[r2SCAN] L12 LaSn3 (Pm-3m) (remark: doubtful): resistivity ρ at 300 K = 27 μΩ cm [experiment: resistivity 19.5 μΩ cm (AuCu3 type, single crystal, 300 K, four-probe dc)]
[PET-OMAD-S (machine-learned potential)] Mg3CdHgSeTe4 (Cm): mean atomic volume = 32 Å³/atom
[r2SCAN] LuScCu2O4 (P-3m1) (remark: doubtful: two programs disagree under PBEsol): directional harmonic mean hole mass ⟨1/m_h*⟩⁻¹ = 4.910 m0
[HISS] RhCoPd2As2 (P-4m2): density of electronic states g(E) within roughly 0.2 eV on either side of the Fermi level = 0.123 states/eV per atom
[MACE-MPA-0 (machine-learned potential)] Mg2RuGa (P63/mmc): B_0 = 75 GPa
[LDA] alpha-CO (P213), at 0.5 GPa: lowest q = 0 optical phonon frequency ν_opt (minus sign if imaginary) = -40.83 cm-1
[r2SCAN] RbKAuAs (P21/m), (010) biaxial strain, ε = -0.75% (remark: without LO-TO splitting): highest optical phonon frequency at Γ = 209 cm-1
[HSE06] Cu2In4SbPTe4 (C222): calculated direct band gap = 0.721 eV, directional harmonic mean hole mass ⟨1/m_h*⟩⁻¹ = 0.150 m0
[PBEsol] Ti2N2O (I4/mmm): B_0 = 179 GPa
[HSE06] InGa4P3As2 (R3m), +1% uniaxial strain along [11-20]: calculated direct band gap = 1.528 eV, elastic strain energy = 0.846 meV/atom, axial stress under uniaxial loading (tensile positive) = 1.204 GPa
[mBEEF] Hf3N4 (R-3m): calculated E_gap = 1.5 eV [experiment: Hf3N4 (cubic Th3P4 type, I-43d): band gap 1.8 eV (nearly direct; spectroscopy combined with theory, soft X-ray spectroscopy)]
[HSE06] Sr8RuRh3 (Pm-3m): mean atomic volume = 33 Å³/atom
[optPBE-vdW] C3Ge3Si2 (Pmm2): mean atomic volume = 15 Å³/atom
[r2SCAN] In3B2AsSb4 (R3m) (remark: without LO-TO splitting): highest optical phonon frequency at Γ = 565 cm-1
[PBEsol] IrZnGa (P-62m): density of electronic states g(E) within roughly 0.2 eV on either side of the Fermi level = 0.381 states/eV per atom, G_Hill = 52.21 GPa, Young's modulus E in the Hill approximation = 142.4 GPa, elastic modulus C11 = 269.4 GPa, elastic modulus C12 = 181.5 GPa, elastic modulus C13 = 114.6 GPa
[r2SCAN] NiIn2 (Fm-3m): mean atomic volume = 20 Å³/atom
[LDA] HfTiAl2 (P4/mmm): density of electronic states g(E) within roughly 0.2 eV on either side of the Fermi level = 0.822 states/eV per atom, Fermi-surface average of v_F = 4.054 10⁵ m/s
[PBEsol] Ca3AsIBr2 (P4/mmm): ΔE_f = -1.8 eV per atom
[r2SCAN] CaV2O6 (C2/m), -4.5% biaxial strain parallel to (001), zero out-of-plane strain: mean nearest-neighbor separation = 1.757 Å, minimum first-shell distance around O = 1.617 Å, longest O bond length in the first coordination shell = 2.028 Å
[HSE06+D3(BJ)] ZnTlF6 (P-1): density of electronic states g(E) within roughly 0.2 eV on either side of the Fermi level = 0.335 states/eV per atom
[PET-MAD-S 1.6 (machine-learned potential)] RbNaCd2P2 (P4mm): elastic modulus C44 = 12.80 GPa, Poisson's ratio (Voigt–Reuss–Hill average) = 0.260, longitudinal acoustic velocity (polycrystalline average) = 3.288 km/s, transverse wave speed c_T in a polycrystalline solid = 1.871 km/s, θ_D from elastic constants = 209.1 K
[HSE06] HfAg2 (P4/nmm), at a pressure of 2.5 GPa: calculated E_gap = 0.0 eV
[PBEsol] ZrNiB4 (Cmmm): density of electronic states g(E) within roughly 0.4 eV on either side of the Fermi level = 0.302 states/eV per atom, G_Hill = 167.1 GPa, Young's modulus E in the Hill approximation = 411.3 GPa, Poisson's ratio (Voigt–Reuss–Hill average) = 0.231, longitudinal acoustic velocity (polycrystalline average) = 8.825 km/s, transverse wave speed c_T in a polycrystalline solid = 5.223 km/s
[PBEsol] Fe4Ga4SiGe (C2/m) (remark: not the ground state): ΔE_f = -0.2 eV per atom
[CAM-B3LYP] F (P63/m), at a pressure of 1 GPa: calculated E_gap = 10.2 eV
[r2SCAN] NaMgP (R-3m): mean atomic volume = 21 Å³/atom
[PBEsol] CaZrO3 (R3c): ΔE_f = -3.4 eV per atom [experiment: CaZrO3 (Pnma): formation enthalpy -1776 kJ/mol (powder, 298.15 K, hydrofluoric acid solution calorimetry)]
[AM05] Mg4MnSe2Te3 (Imm2) (remark: not the ground state): calculated E_gap = 1.0 eV
[DD-r2SCANH] Cs2CaI4 (I4/mmm), +1.6% biaxial strain parallel to (001), zero out-of-plane strain: calculated direct band gap = 6.410 eV
[r2SCAN] CsZn2BO3Cl2 (R32): conduction-band effective mass = 0.49 m0
[r2SCAN-L] BeAgVO4 (I-4) (remark: doubtful): directional harmonic mean hole mass ⟨1/m_h*⟩⁻¹ = 2.609 m0
[PBEsol] TiCu3 (Pmmn), -1.5% uniaxial strain along [100], other dimensions held: density of electronic states g(E) within roughly 0.2 eV on either side of the Fermi level = 0.640 states/eV per atom, elastic strain energy = 2.623 meV/atom, axial stress under uniaxial loading (tensile positive) = -4.703 GPa